DFT-HSE06 predicts that TlBa₂O₃Br (P4/nmm, No. 129) has a theoretical E_gap of 1.02 eV.

DFT-HSE06 gives LuBiSe₃ (lutetium bismuth selenide) (R3m, No. 160) a theoretical E_gap of 1.55 eV.

r²SCAN+U predicts that Mg₂Mn₃Fe₇O₁₆ (magnesium manganese iron oxide) (Cm, No. 8) has a theoretical E_gap of 0.52 eV.

DFT-r2SCAN gives RbCuCrF₆ (rubidium copper chromium fluoride) (C2, No. 5) a theoretical E_gap of 0.99 eV.

DFT-HSE06 gives Na₆Ga₅As₅O₃ (R3m, No. 160) a theoretical E_gap of 1.31 eV.

DFT-PBE gives K₂HgPt₂Te₄ (potassium mercury platinum telluride) (C2/m, No. 12) a theoretical E_gap of 0.38 eV.

DFT-HSE06 predicts that Ag5SbSe4 (Cmc21) has a theoretical E_gap of 0.96 eV.

DFT-HSE06 gives monoclinic LiBO₂ a theoretical E_gap of 7.13 eV. Experiment gives it an optical gap of 7.56 eV (vacuum-UV transmission cutoff).

HSEsol gives Li₃PSe₄ (I-42m, No. 121) a theoretical E_gap of 2.98 eV.

r²SCANh predicts that K₂MnCl₅ (potassium manganese chloride) (P4/mmm, No. 123) has a theoretical E_gap of 1.90 eV.

DFT-HSE06 gives RaBaHf₂O₆ (radium barium hafnium oxide) (P6₃/mmc, No. 194) a theoretical E_gap of 4.78 eV.

DFT-HSE06 predicts that TlTmSe₂ (thallium thulium selenide) (R-3m, No. 166) (remark: 4f levels left out) has a theoretical E_gap of 1.53 eV.